DFT results

As measured, Fe2MnPb8F24 (P21/c) has a volume of 14.78 Å³/atom (diffraction). r²SCAN+U predicts that Fe2MnPb8F24 (space group P21/c, No. 14) has a volume of 15 Å³ per atom.
r2SCAN predicts that In3Co28La18 (space group I4/mmm, No. 139) has a volume of 21 Å³ per atom.
r2SCAN gives Sn2Pd5 (space group Ibam, No. 72) a plasma frequency of 4.89 eV, a rms Fermi velocity of 6.37 ×10⁵ m/s, a resistivity times mean free path of 13.8 ×10⁻¹⁶ Ω m², a lowest plasma frequency of 4.25 eV, a highest plasma frequency of 5.68 eV and a resistivity times mean free path along best axis of 10.6 ×10⁻¹⁶ Ω m².
r2SCAN predicts that Ag2AcF6 (space group C2/m, No. 12) has a net moment of 0.1 μB per atom.
r2SCAN gives GdNaAs2O7 (space group C2, No. 5) an electrons per atom (filled shells, As 4p) of 1.2, a band centre from the valence band top (filled shells, As 4p) of -4.30 eV, an electrons per atom (filled shells, O 2p) of 5.0 and a band centre from the valence band top (filled shells, O 2p) of -1.92 eV.
r2SCAN gives In5Rh2Ba (space group Immm, No. 71) a volume of 24 Å³ per atom.
r²SCAN+U shifted to the HSE06 gap predicts that Fe4O3F5 (space group Imm2, No. 44) has a computed onset above band gap of 0.01 eV, an onset of direct absorption at 10 per μm of 1.58 eV, a direct absorption at 589 nm of 0.10 per μm and an efficiency of an ideal solar cell 0.5 μm thick by direct absorption of 15.2 %.
r2SCAN gives Au4AgSc (space group C2/m, No. 12) an interband ε2 (0.5 eV) of 55, an interband ε2 (0.75 eV) of 41, an interband ε2 (1 eV) of 26, an interband ε2 (1.25 eV) of 27, an interband ε2 (1.5 eV) of 18 and an interband ε2 (2 eV) of 12.
r2SCAN predicts that Zn3PdHf4 (space group P4/mmm, No. 123) has a mean Bader basin volume (Hf) of 16.1 Å³, a mean Bader basin volume (Pd) of 21.9 Å³ and a mean Bader basin volume (Zn) of 18.7 Å³.
r2SCAN gives Cu3AgK2F12 (space group Cm, No. 8) an electrons per atom (filled shells, F 2p) of 5.7 and a band centre from the Fermi level (filled shells, F 2p) of -3.89 eV.
r2SCAN predicts that AgSc3 (space group Immm, No. 71) has a states at the Fermi level per eV per atom of its element (Sc 3d) of 1.17 and a states at the Fermi level per eV per atom of its element (Ag 4d) of 0.091.
r2SCAN predicts that Al12Cu7Sr2 (space group P-3, No. 147) has a field gradient Vzz (Sr) of -3.16 ×10²¹ V/m², a field gradient's asymmetry (Sr) of 0.00, a quadrupole coupling size (Sr) of 23.3 MHz and a highest NQR line (Sr) of 3.89 MHz.
r2SCAN gives Ba2InGa4Ge3 (space group P-4m2) an electrons per atom (filled shells, Ga 4s) of 1.2, a band centre from the Fermi level (filled shells, Ga 4s) of -6.42 eV, an electrons per atom (filled shells, Ga 4p) of 2.2, a band centre from the Fermi level (filled shells, Ga 4p) of -3.86 eV, an electrons per atom (filled shells, Ge 4s) of 1.4 and a band centre from the Fermi level (filled shells, Ge 4s) of -8.61 eV.
r2SCAN predicts that Al2ZrMg (space group P4/mmm, No. 123) has an electrons per atom (filled shells, Zr 4d) of 3.6, a band centre from the Fermi level (filled shells, Zr 4d) of -2.04 eV, an electrons per atom (filled shells, Al 3p) of 2.5 and a band centre from the Fermi level (filled shells, Al 3p) of -3.05 eV.
HSE06 predicts that elpasolite FeKCs2F6 has a sizes of the largest moments within atomic spheres (Fe) of 4.13 μB.
r2SCAN predicts that Co2Eu2O2SeS (space group P3m1, No. 156) has a mean Bader basin volume (Eu) of 18.0 Å³, a mean Bader basin volume (Co) of 13.1 Å³, a mean Bader basin volume (O) of 14.7 Å³, a mean Bader basin volume (Se) of 27.5 Å³ and a mean Bader basin volume (S) of 24.5 Å³.
r²SCAN+rVV10 gives SrMgSb2 (space group Pnma) a wavelength (dip in reflectance) of 490 nm and a reflectance (dip in reflectance) of 32 %.
r2SCAN predicts that MgAg14Ge (space group Amm2) has a quadrupole coupling size (Ge) of 23.9 MHz and a highest NQR line (Ge) of 3.97 MHz.
r2SCAN predicts that In4RuCa (space group Cmcm, No. 63) has a mean Bader charge (Ca) of 1.38 e, a mean Bader charge (Ru) of -1.04 e and a mean Bader charge (In) of -0.09 e.
r2SCAN gives PtTaZr2 (space group P4/mmm, No. 123) a mean Bader basin volume (Zr) of 14.8 Å³, a mean Bader basin volume (Ta) of 23.0 Å³ and a mean Bader basin volume (Pt) of 24.5 Å³.
r2SCAN gives hexagonal Laves phase Ru2Sc a mean Bader charge (Sc) of 1.59 e and a mean Bader charge (Ru) of -0.80 e.
r2SCAN gives Co17Ca2 (space group R-3m, No. 166) a mean Bader basin volume (Ca) of 12.1 Å³ and a mean Bader basin volume (Co) of 12.8 Å³.
r2SCAN gives BiSn6In12 (space group R-3m, No. 166) an interband ε2 (0.5 eV) of 209, an interband ε2 (0.75 eV) of 134, an interband ε2 (1 eV) of 81, an interband ε2 (1.25 eV) of 60, an interband ε2 (1.5 eV) of 45 and an interband ε2 (2 eV) of 23.
r2SCAN predicts that Ti2CuB2 (space group Cmmm) has a reflectance (450 nm) of 41 %, a reflectance (550 nm) of 49 %, a reflectance (633 nm) of 47 % and a reflectance (650 nm) of 47 %.